According to PBEsol+D3(BJ), chalcopyrite ZnGeP2 (I-42d) has a calculated Eg of 1.10 eV. In the lab, it shows a band gap of 2.0 eV (single crystal, absorption edge and electroreflectance).

According to HSE06 hybrid DFT, Sn₂CGe (P4̄m2) has a calculated Eg of 0.00 eV.

According to HSE06 hybrid DFT, ZnInGaSe₃Te (P1) has a calculated Eg of 1.95 eV.

According to SCAN, RbSrMg₄ (F4̄3m) (fixed BaSrMg₄ cell) has a calculated Eg of 0.00 eV.

According to DD-r²SCANH+SOC, LaLu₃N₂Se₂F₂ (Cm) (ε_biax = +1% in the (010) plane) has a calculated Eg of 2.90 eV.

At the r²SCAN+D3(BJ) level, In3Ga2P2Sb3 (C2) (+1.6% biaxial strain in the (010) plane, other dimensions held) shows a calculated Eg of 0.43 eV.

According to DFT (PBEsol), In₅Ga₂AsSb₆ (R3m) has a calculated Eg of 0.00 eV.

At the r2SCAN meta-GGA level, TlCdPCl6 (P312) shows a calculated Eg of 2.78 eV.

According to DFT-LDA, MgTe (F-43m) (+0.8% uniaxial strain along [001]) has a calculated Eg of 2.17 eV. Measurements on unstrained MgTe (F-43m) find a band gap of 3.67 eV (2 K).

According to HSEsol+SOC, Cd₃Zn₄Te₇ (R3m) has a calculated Eg of 1.37 eV.

At the r²SCAN+SOC level, ScGeSbTe4 (R3m) (+3% biaxial strain in the (0001) plane) (remark: doubtful: the gap is so narrow that the bands may be crossed or inverted) shows a calculated Eg of 0.04 eV.

At the DD-r²SCANH level, Li2InGaSe4 (I-4) (+1% uniaxial strain along [001]) shows a calculated Eg of 3.43 eV.

At the vdW-DF-cx level, CaZrCo₂ (P4/mmm) (fixed CaZrIr₂ cell) shows a calculated Eg of 0.00 eV.

According to HSE06 hybrid DFT, ordered Mg₀.₈₇₅Hg₀.₁₂₅O (Pmmm) has a calculated Eg of 2.87 eV.

According to HSE06 hybrid DFT, InSb (P4/nmm) has a calculated Eg of 0.00 eV. Experiment gives InSb (zincblende, F-43m) a band gap of 0.18 eV (298 K).

According to HSE06+D3(BJ), Ti₃S₃Se₂Te (R3) (+2.4% [0001] uniaxial strain) has a calculated Eg of 0.00 eV.